Calculated properties

1. rhombohedral GeTe, -1.6% equibiaxial strain in (0001): DFT (PBEsol) atomic volume 25.8 Å3/atom [measured: unstrained GeTe (Fm-3m): volume 27.16 Å³/atom (diffraction)]
2. SnGeSi₄ (#119), +1.5% equibiaxial strain in (001): DFT (PBEsol) strain component in the direction normal to (001) -1.235 %
3. Al₂NP (#160), biaxially strained by -2.4% in the (0001) plane, cell otherwise fixed: PET-MAD-S 1.6+D3(BJ) (machine-learned potential) E_strain 14.80 meV atom⁻¹, average in-plane stress (tensile positive) -7.014 GPa
4. CsCl-type CsBr (#221), under 8 GPa: PET-OMAD-S (machine-learned potential) longitudinal sound speed in the polycrystalline material 3.711 km/s, transverse sound velocity v_t of the polycrystalline aggregate 1.972 km/s, Θ_D (elastic) 212.7 K [measured: CsBr (CsCl type, Pm-3m) at ambient pressure: longitudinal speed of sound 2.491 km/s (single crystal, 286 K, Hill average of single-crystal constants, ultrasonic pulse), transverse speed of sound 1.408 km/s (single crystal, 298 K, Hill average of single-crystal constants, ultrasonic pulse); CsBr (Pm-3m) at ambient pressure: Debye temperature 151 K]
5. ruarsite (RuAsS) (#14): DFT (PBEsol) calculated E_gap 0.98 eV [measured: optical gap 1.2 eV (arsenopyrite type, 298 K, approximate, diffuse reflectance)]
6. cubic ZnS, +2.4% equibiaxial strain in (001): DFT (PBEsol) volumetric mass density 4.154 g cm⁻³, average nearest-neighbour interatomic distance 2.332 Å, shortest bond length from S to its first coordination sphere 2.332 Å, maximum first-shell S–neighbour separation r_max 2.332 Å [measured: unstrained ZnS (sphalerite, F-43m): density 4 g/cm³ (specific gravity)]
7. ZrNbCN (#156): DFT-LDA calculated E_gap 0.00 eV
8. NaCl-type BaS, under 1.5 GPa: PET-OMAD-S (machine-learned potential) longitudinal sound speed in the polycrystalline material 4.244 km/s, transverse sound velocity v_t of the polycrystalline aggregate 2.346 km/s, Θ_D (elastic) 248.0 K
9. In₂PSb (#166): DFT-LDA formation energy from the elements -0.02 eV atom⁻¹
10. CuAuSn (#139): DFT (PBEsol) atomic volume 17.7 Å3/atom
11. graphite (C) (P63/mmc), -1.2% biaxial strain in the (0001) plane: rev-vdW-DF2 C11 1158 GPa, C12 234.9 GPa, C13 3.47 GPa, C33 44.29 GPa, C44 -2.29 GPa, E_strain 10.80 meV atom⁻¹ [measured: unstrained C (graphite, P63/mmc): C11 1060 GPa (velocity of sound), C12 180 GPa (single crystal, 293 K), C13 15 GPa (velocity of sound), C33 36.5 GPa (velocity of sound), C44 3.9 GPa (single crystal, basal-plane shear modulus)]
12. Ru₂CuNi (#156): MACE-MPA-0 (machine-learned potential) C44 84.26 GPa, Voigt-Reuss-Hill Poisson ratio ν_VRH 0.292, longitudinal sound speed in the polycrystalline material 5.729 km/s, transverse sound velocity v_t of the polycrystalline aggregate 3.104 km/s, Θ_D (elastic) 440.5 K
13. B₂NP (#122), biaxially strained by +1.5% in the (110) plane, cell otherwise fixed: GLLB-SC m_h* (harmonic average over directions) 0.936 mₑ
14. LiPF6 (R-3): DFT (PBEsol) (remark: without LO-TO splitting) maximum zone-center phonon frequency (no LO-TO splitting) 799 cm-1
15. CdHgS₂ (#115): PET-OMAD-S (machine-learned potential) atomic volume 25.0 Å3/atom
16. galena (PbS), -1.5% equibiaxial strain in (001): LAK E_strain 5.644 meV atom⁻¹, average in-plane stress (tensile positive) -2.184 GPa